[PBE0] HfSnS4 (P-3m1), at 2 GPa: calculated minimum vertical band gap = 3.203 eV
[SCAN] HfZr₅C₃N₃ (Cm, no. 8): calculated VBM–CBM gap = 0.00 eV
[r²SCAN] SnGe (F-43m), at 6 GPa (remark: without LO-TO splitting): top zone-centre optical mode = 263 cm-1
[GW (G0W0 from PBE)] Sc₂GaN₃ (P3̄m1, no. 164), under biaxial strain of +1% in the (0001) plane: calculated VBM–CBM gap = 1.73 eV
[PBE] magnesium orthosilicate (I4̄2d, no. 122): mean atomic volume = 11.6 Å^3/atom [experimental value: Mg2SiO4 (Pnma): volume 10.33 Å³/atom (298 K, diffraction)]
[PBEsol] Zn3S2Se (Imm2), -1% biaxial strain in the (010) plane: mean atomic volume = 20.0 Å^3/atom
[PBEsol] δ-MoN (P63mc), -3% uniaxial strain along [1-100]: mean atomic volume = 9.7 Å^3/atom [experimental value: unstrained MoN (P63mc): volume 10.01 Å³/atom (diffraction)]
[PET-OMat-S (machine-learned potential)] ZrMoPt4Si6 (Pm), +0.75% uniaxial strain along [001]: mean atomic volume = 15.7 Å^3/atom
[LDA] ZnN₂H₄Te (P2₁, no. 4): average electron effective mass = 0.41 m0
[PBE] indium(I) iodide (Pm3̄m, no. 221): C44 = 4.40 GPa, polycrystalline Poisson's ratio ν (Hill average) = 0.344, longitudinal wave velocity of the polycrystalline aggregate = 2.206 km/s, polycrystalline transverse sound velocity = 1.074 km/s, Debye temperature ΘD from the average sound velocity = 107.1 K
[GFN1-xTB (tight binding)] PdNi₇Si₈ (Cm, no. 8), under biaxial strain of -2% in the (001) plane (remark: doubtful: it relaxed to a cell whose proportions differ from the given one's by over 8%): E_strained − E_unstrained = 4.849 meV per atom, mean biaxial stress (tension positive) = -2.678 GPa
[PBE+D3(BJ)] W3MoS3Se5 (Cm), +1.6% biaxial strain in the (100) plane: a = 25.60 Å, cell parameter along the b axis = 3.282 Å, cell parameter along the c axis = 5.684 Å, volumetric mass density = 8.118 g/cm3, mean nearest-neighbor separation = 2.470 Å, shortest S nearest-neighbour distance = 2.417 Å
[PBEsol] Ba2ZrSnO6 (Fm-3m), on the lattice of Sr2ZrSnO6: calculated VBM–CBM gap = 4.61 eV [experimental value: unstrained BaZr0.5Sn0.5O3 (alloy, Pm-3m): band gap 4.2 eV (UV-vis diffuse reflectance at room temperature)]
[SCAN] RuPt2Ni (P4/mmm) (remark: doubtful): ⟨vF⟩ = 2.982 10⁵ m/s
[PBE] Ba2TiTaO6 (P4/mmm), -3% biaxial strain in the (110) plane: mean atomic volume = 13.2 Å^3/atom
[PET-MAD-S 1.6 (machine-learned potential)] TiSiC₂ (P6₃mc, no. 186), under biaxial strain of -1% in the (0001) plane (remark: without LO-TO splitting): top zone-centre optical mode = 846 cm-1
[r²SCAN] HfNb₃O₈ (Immm, no. 71), under biaxial strain of -0.8% in the (001) plane: d_max from Nb to its first coordination shell = 2.141 Å, lattice strain perpendicular to the (001) planes = 0.343 %
[PBE] Ga₂BAs₂Sb (Cm, no. 8): volumetric mass density = 5.338 g/cm3, mean nearest-neighbor separation = 2.282 Å, a = 13.11 Å, cell parameter along the b axis = 3.915 Å, cell parameter along the c axis = 5.649 Å, angle between the a and c axes of the conventional cell = 115.1 degrees
[PET-MAD-S 1.6 (machine-learned potential)] Sr2LaTaAs4 (C2/m): mean atomic volume = 26.3 Å^3/atom
[rigid-ion Morse (force field)] SnGeO4 (I-4m2), +2.4% uniaxial strain along [001], other dimensions held (remark: without LO-TO splitting): top zone-centre optical mode = 820 cm-1
[LDA] GaAl₂N₃ (Cm, no. 8): hole conductivity effective mass (directional harmonic mean) = 0.651 m0
[PET-MAD-S 1.6 (machine-learned potential)] rocksalt niobium carbide (Fm3̄m, no. 225): Hill shear modulus = 104.5 GPa, E_Hill = 269.5 GPa, C11 = 495.4 GPa, C12 = 71.96 GPa, C44 = 62.39 GPa, polycrystalline Poisson's ratio ν (Hill average) = 0.289 [experimental value: shear modulus 188 GPa (B1, 300 K), Young's modulus 429 GPa (polycrystal, 300 K, nanoindentation), C11 620 GPa (rock salt, single crystal), C12 200 GPa (rock salt, single crystal), C44 150 GPa (rock salt, single crystal), Poisson's ratio 0.22 (experiment of Brown et al. 1966)]
[PBE+D3(BJ)] BiVC₂ (P6₃mc, no. 186): mean atomic volume = 16.6 Å^3/atom
[PET-OMat-S (machine-learned potential)] Nb₃Ti₂N₅ (I4/mmm, no. 139): Hill shear modulus = 119.6 GPa, E_Hill = 314.2 GPa, C11 = 466.1 GPa, C12 = 265.5 GPa, C13 = 138.5 GPa, C33 = 516.7 GPa
[revTPSS] BiNbTe4 (P21/m), at 3 GPa: density of states within about 0.4 eV of the Fermi energy = 0.590 states/eV per atom
[vdW-DF-cx] WTa₃Si₂Ge₂ (Pm, no. 6): density of states within about 0.2 eV of the Fermi energy = 0.446 states/eV per atom
[PET-OMAD-S+D3(BJ) (machine-learned potential)] rutile SnO2 (P42/mnm): mean atomic volume = 12.0 Å^3/atom [experimental value: volume 11.91 Å³/atom (diffraction)]
[PBE] ordered In₀.₅Ga₁.₅O₃ (Cm, no. 8), under biaxial strain of +3.6% in the (100) plane (remark: doubtful): hole conductivity effective mass (directional harmonic mean) = 0.602 m0
[MACE-MPA-0 (machine-learned potential)] smithsonite (zinc carbonate), at 5 GPa: lowest optical phonon frequency at Γ (imaginary shown as negative) = 147.2 cm-1
[PBEsol] hafnium disulfide, freestanding sheet, under an in-plane biaxial strain of +2.25%: hole conductivity effective mass (directional harmonic mean) = 0.248 m0, E_strained − E_unstrained = 9.856 meV per atom, mean normal membrane stress (tension positive) = 2.032 N/m
[LDA] fluorite-type lutetium dihydride (Fm3̄m, no. 225), +1.5% (110) biaxial strain, out-of-plane dimension fixed: density of states within about 0.2 eV of the Fermi energy = 0.197 states/eV per atom, ⟨vF⟩ = 7.017 10⁵ m/s, E_strained − E_unstrained = 3.374 meV per atom, mean biaxial stress (tension positive) = 3.599 GPa
[r²SCAN] L12 YIn₃: volumetric mass density = 7.305 g/cm3, mean nearest-neighbor separation = 3.266 Å, a = 4.618 Å, mean distance between the indium site and the 12 closest atoms = 3.266 Å [experimental value: a = 4.592 Å (experimental value quoted from Havinga et al. 1970)]